Compound; Symmetry; Case; measured; Method; Remark; Result
NiCoRu2; R-3m, No. 166; -; -; revPBE; -; "density of states within about 0.2 eV of the Fermi energy 1.275 states/eV per atom; mean carrier speed at the Fermi energy 3.512 10⁵ m/s; spin polarization ratio near the Fermi energy -5.38 %; largest local magnetic moment (spin contribution) 1.142 μ_B"
In3GaTe2Se2; P3m1; -; -; r2SCAN+D3(BJ); -; direction-averaged hole mass mh (harmonic mean) 0.194 m₀
Y3GaN4; P-43m, No. 215; -; -; PET-OMAD-S (machine-learned potential); -; volume per atom 16 Å3/atom
silicon carbide (SiC); Imm2, No. 44; -; SiC (24-layer polytype, R3m): volume 10.37 Å³/atom (diffraction); GFN1-xTB (tight binding); -; volume per atom 12 Å3/atom
FeTlK2F6; Fm-3m, No. 225; -; -; r2SCAN; -; total magnetic moment per atom 0.0 μB/atom
AgAuNi2; Pmm2, No. 25; -; -; PBEsol; -; "lattice parameter a 2.717 Å; length of lattice vector b 4.321 Å; unit-cell parameter c 4.706 Å; ρ 12.69 g cm⁻³; average nearest-neighbor distance 2.661 Å"
Pd7Pt7Li2; Cm, No. 8; +1.6% biaxial strain in the (010) plane; -; AM05; -; density of states within about 0.4 eV of the Fermi energy 1.114 states/eV per atom
WNb3O8; C2/m, No. 12; +1.5% uniaxial strain along [010], other dimensions held; -; PBEsol; doubtful: the average over energy may be far from the value at the Fermi level itself, and can even change the other way; density of states within about 0.4 eV of the Fermi energy 0.468 states/eV per atom
BiInTe3; -; sheet; -; HSE03; doubtful; CBM depth below vacuum 4.7 eV
Al2LaPrSi2; Imm2, No. 44; -; -; LDA (VWN); -; "density of states within about 0.2 eV of the Fermi energy 2.406 states/eV per atom; spin polarization ratio near the Fermi energy 87.01 %; largest local magnetic moment (spin contribution) 2.090 μ_B"
defect chalcopyrite Al2HgTe4; -; at 2 GPa; -; optB88-vdW; -; calculated Eg 1.4 eV
Ti3SrBa2O9; Cmmm, No. 65; -1.6% uniaxial strain along [100]; -; PBEsol; doubtful; direction-averaged hole mass mh (harmonic mean) 1.109 m₀
baddeleyite-type hafnium oxide; -; -; formation enthalpy -1144.7 kJ/mol (monoclinic, 298 K); MS2; doubtful: it includes the strain energy of another functional's geometry; formation enthalpy -3.5 eV atom⁻¹
Al2Hg3S6; R3, No. 146; -; -; PBEsol; -; CBM effective mass 0.18 m₀
Pd2GeSi; Pmn21; +1.5% uniaxial strain along [001], other dimensions held; -; SevenNet-0 (machine-learned potential); -; "ΔE vs. the undeformed cell 2.055 meV per atom; axial stress under uniaxial loading (tensile positive) 2.747 GPa"
La3Si2N3O4; Immm, No. 71; -; -; vdW-DF-cx; -; volume per atom 12 Å3/atom
VNbTa2O10; Pm, No. 6; -; -; PBE; -; calculated minimum direct band gap 1.515 eV
CuPt-type Ga2AsSb; -; +2.4% biaxial strain in the (11-20) plane; -; PBEsol; -; "density of states within about 0.2 eV of the Fermi energy 0.038 states/eV per atom; ΔE vs. the undeformed cell 10.62 meV per atom; direction-averaged in-plane stress σip (positive for tension) 2.772 GPa"
Mg2ZrO4; Imma; +3% uniaxial strain along [010], other dimensions held; -; PBEsol; doubtful; direction-averaged hole mass mh (harmonic mean) 1.329 m₀
Zn2CdMg3O6; Cm, No. 8; +3% uniaxial strain along [010]; -; LDA; -; calculated minimum direct band gap 1.238 eV
SnK2CSiO7; P21/m, No. 11; -; -; PBE; doubtful: it includes the strain energy of another functional's geometry; formation enthalpy -1.9 eV atom⁻¹
ilmenite-type magnesium metagermanate; R-3, No. 148; -; MgGeO3 (Pbca): optical gap 5.68 eV (polycrystal, 295 K, diffuse reflectance); LDA; -; calculated minimum direct band gap 4.387 eV
PtCuIrRu; P4mm, No. 99; -; -; rSCAN; -; formation enthalpy 0.0 eV atom⁻¹
NiSbTe4; P2/m, No. 10; -; -; LDA; -; calculated Eg 0.0 eV